Calculated properties

r2SCAN gives La3CoGe3 (Imm2) a largest atomic magnetic moment of 1.34 μB, a magnetisation μ_0M of 0.02 T, a modulus of the electron spin polarization P(E_F) of 48 % and a magnetic energy difference ΔE = E_other − E_FM (lowest-energy other order) of 17 meV per magnetic atom.
r2SCAN predicts that orthorhombic gadolinium manganite has a largest atomic magnetic moment of 6.85 μB, a magnetisation μ_0M of 0.60 T and a magnetic energy difference ΔE = E_other − E_FM (lowest-energy other order) of -14 meV per magnetic atom.
r2SCAN gives MnFeGa (Pnma) a largest atomic magnetic moment of 3.38 μB, a magnetisation μ_0M of 1.69 T, a modulus of the electron spin polarization P(E_F) of 27 % and a magnetic energy difference ΔE = E_other − E_FM (lowest-energy other order) of 96 meV per magnetic atom.
r2SCAN gives Ru2NbGe (I4/mmm) (remark: the magnetic order is undecided) a largest atomic magnetic moment of 0.39 μB, a magnetisation μ_0M of 0.17 T, a modulus of the electron spin polarization P(E_F) of 84 % and a magnetic energy difference ΔE = E_other − E_FM (lowest-energy other order) of 0.0 meV per magnetic atom.
r2SCAN+U+rVV10 predicts that LuWO₄ (P2/c, no. 13) has a largest atomic magnetic moment of 0.39 μB, a magnetisation μ_0M of 0.00 T and a magnetic energy difference ΔE = E_other − E_FM (lowest-energy other order) of -2 meV per magnetic atom.
r2SCAN gives La₁₁In₈Ga₁₂ZrO₄₈ (F222, no. 22) a largest atomic magnetic moment of 0.30 μB, a magnetisation μ_0M of 0.00 T and a magnetic energy difference ΔE = E_other − E_FM (lowest-energy other order) of -12 meV per magnetic atom.
r2SCAN+U+rVV10 gives Cu₃VO₆ (Cmc2₁, no. 36) a largest atomic magnetic moment of 0.70 μB, a magnetisation μ_0M of 0.00 T and a magnetic energy difference ΔE = E_other − E_FM (lowest-energy other order) of -2 meV per magnetic atom.
HSEsol gives Ga₇Re(BF₄)₈ (P1, no. 1) (remark: the magnetic order is undecided) a largest atomic magnetic moment of 3.12 μB and a magnetisation μ_0M of 0.09 T.
r2SCAN+rVV10 predicts that Ce4Te3S4 (C2) (remark: the magnetic order is undecided) has a largest atomic magnetic moment of 1.00 μB, a magnetisation μ_0M of 0.00 T, a modulus of the electron spin polarization P(E_F) of 4 % and a magnetic energy difference ΔE = E_other − E_FM (lowest-energy other order) of -1 meV per magnetic atom.
r2SCAN gives Zr₂Fe₃Ir (P6₃/mmc, no. 194) a largest atomic magnetic moment of 2.54 μB, a magnetisation μ_0M of 0.00 T, a modulus of the electron spin polarization P(E_F) of 0.00 % and a magnetic energy difference ΔE = E_other − E_FM (lowest-energy other order) of -13 meV per magnetic atom.
r2SCAN+rVV10 predicts that Sr₂ScRuO₆ (C2/m, no. 12) has a largest atomic magnetic moment of 1.53 μB, a magnetisation μ_0M of 0.00 T and a magnetic energy difference ΔE = E_other − E_FM (lowest-energy other order) of -65 meV per magnetic atom. In the lab, Sr2ScRuO6 (P21/c) shows an ordered moment of 1.97 μB (for Ru, 3 K, neutron powder diffraction).
r2SCAN+rVV10 predicts that NbMoSe4 (Pmmn) has a largest atomic magnetic moment of 0.33 μB, a magnetisation μ_0M of 0.00 T and a magnetic energy difference ΔE = E_other − E_FM (lowest-energy other order) of -21 meV per magnetic atom.
r2SCAN gives Y₂Fe₂B₂C (C2/m, no. 12) a largest atomic magnetic moment of 0.63 μB, a magnetisation μ_0M of 0.00 T, a modulus of the electron spin polarization P(E_F) of 0.00 % and a magnetic energy difference ΔE = E_other − E_FM (lowest-energy other order) of -7 meV per magnetic atom.
r2SCAN predicts that RbBa₂₃Sr₈O₃₂ (P4/mmm, no. 123) (remark: the magnetic order is undecided) has a largest atomic magnetic moment of 0.12 μB, a magnetisation μ_0M of 0.01 T and a modulus of the electron spin polarization P(E_F) of 34 %.
r2SCAN+rVV10 gives FeSi₈As₇S₈ (P1, no. 1) (remark: the magnetic order is undecided) a largest atomic magnetic moment of 2.79 μB, a magnetisation μ_0M of 0.07 T and a magnetic energy difference ΔE = E_other − E_FM (lowest-energy other order) of -8 meV per magnetic atom.
HSE06 gives Li₁₆Fe₈GaB₇O₃₂ (C2, no. 5) a largest atomic magnetic moment of 3.80 μB, a magnetisation μ_0M of 0.00 T and a magnetic energy difference ΔE = E_other − E_FM (lowest-energy other order) of -8 meV per magnetic atom.
r2SCAN gives ZrMn₆Sn₆ (P6/mmm, no. 191) a largest atomic magnetic moment of 3.63 μB, a magnetisation μ_0M of 0.00 T, a modulus of the electron spin polarization P(E_F) of 0.00 % and a magnetic energy difference ΔE = E_other − E_FM (lowest-energy other order) of -25 meV per magnetic atom. In experiments on it, the ordered moment is 2.11 μB (powder, for Mn, 2 K, neutron diffraction).
r2SCAN gives brownmillerite-type Ca₂MnAlO₅ (remark: the magnetic order is undecided) a largest atomic magnetic moment of 3.28 μB, a magnetisation μ_0M of 0.43 T, a modulus of the electron spin polarization P(E_F) of 100 % and a magnetic energy difference ΔE = E_other − E_FM (lowest-energy other order) of 2 meV per magnetic atom.
r2SCAN predicts that Sr₃FeN₃ (P6₃/m, no. 176) has a largest atomic magnetic moment of 1.69 μB, a magnetisation μ_0M of 0.00 T, a modulus of the electron spin polarization P(E_F) of 0.00 % and a magnetic energy difference ΔE = E_other − E_FM (lowest-energy other order) of -62 meV per magnetic atom.
r2SCAN gives In12OsV3O28 (Imm2) a largest atomic magnetic moment of 1.05 μB, a magnetisation μ_0M of 0.00 T and a magnetic energy difference ΔE = E_other − E_FM (lowest-energy other order) of -9 meV per magnetic atom.
r2SCAN predicts that Sc₆IrTe₂ (P-62m, no. 189) (remark: the magnetic order is undecided) has a largest atomic magnetic moment of 0.08 μB, a magnetisation μ_0M of 0.05 T, a modulus of the electron spin polarization P(E_F) of 6 % and a magnetic energy difference ΔE = E_other − E_FM (lowest-energy other order) of 1 meV per magnetic atom.
r2SCAN gives Cu₂ScO₄ (C2/c, no. 15) a largest atomic magnetic moment of 0.56 μB, a magnetisation μ_0M of 0.00 T and a magnetic energy difference ΔE = E_other − E_FM (lowest-energy other order) of -7 meV per magnetic atom.
r2SCAN predicts that Fe₃Co₄Si (I-4m2, no. 119) has a largest atomic magnetic moment of 2.86 μB, a magnetisation μ_0M of 1.97 T, a modulus of the electron spin polarization P(E_F) of 45 % and a magnetic energy difference ΔE = E_other − E_FM (lowest-energy other order) of 184 meV per magnetic atom.
r2SCAN predicts that Hf₂VAl₃ (R-3m, no. 166) has a largest atomic magnetic moment of 1.91 μB, a magnetisation μ_0M of 0.00 T, a modulus of the electron spin polarization P(E_F) of 0.00 % and a magnetic energy difference ΔE = E_other − E_FM (lowest-energy other order) of -292 meV per magnetic atom.
r2SCAN gives MnPd₅Ge (P4/mmm, no. 123) a largest atomic magnetic moment of 4.21 μB, a magnetisation μ_0M of 0.00 T, a modulus of the electron spin polarization P(E_F) of 0.00 % and a magnetic energy difference ΔE = E_other − E_FM (lowest-energy other order) of -10 meV per magnetic atom.
r2SCAN gives Ti5V (Amm2) a largest atomic magnetic moment of 1.99 μB, a magnetisation μ_0M of 0.00 T and a modulus of the electron spin polarization P(E_F) of 0.00 %.
r2SCAN predicts that Fe₅Be (Cmmm, no. 65) has a largest atomic magnetic moment of 2.72 μB, a magnetisation μ_0M of 2.21 T, a modulus of the electron spin polarization P(E_F) of 21 % and a magnetic energy difference ΔE = E_other − E_FM (lowest-energy other order) of 145 meV per magnetic atom.
r2SCAN gives V6FeGa (Pm-3) a largest atomic magnetic moment of 1.78 μB, a magnetisation μ_0M of 0.08 T, a modulus of the electron spin polarization P(E_F) of 3 % and a magnetic energy difference ΔE = E_other − E_FM (lowest-energy other order) of 41 meV per magnetic atom.
r2SCAN predicts that FeCo3Ga4 (P4/mmm) has a largest atomic magnetic moment of 2.36 μB, a magnetisation μ_0M of 0.00 T, a modulus of the electron spin polarization P(E_F) of 0.00 % and a magnetic energy difference ΔE = E_other − E_FM (lowest-energy other order) of -14 meV per magnetic atom.
r2SCAN predicts that Tb₅Zn₄Tl (P4/mmm, no. 123) (remark: 4f moments left out; the magnetic order is undecided) has a largest atomic magnetic moment of 0.09 μB, a magnetisation μ_0M of 0.01 T, a modulus of the electron spin polarization P(E_F) of 5 % and a magnetic energy difference ΔE = E_other − E_FM (lowest-energy other order) of 4 meV per magnetic atom.
r2SCAN gives Ca₃Al₈ZrO₁₆ (Cm, no. 8) (remark: the magnetic order is undecided) a largest atomic magnetic moment of 0.80 μB and a magnetisation μ_0M of 0.08 T.
r2SCAN predicts that NaMn₄N₄ (I4/m, no. 87) has a largest atomic magnetic moment of 2.77 μB, a magnetisation μ_0M of 0.00 T, a modulus of the electron spin polarization P(E_F) of 0.00 % and a magnetic energy difference ΔE = E_other − E_FM (lowest-energy other order) of -309 meV per magnetic atom.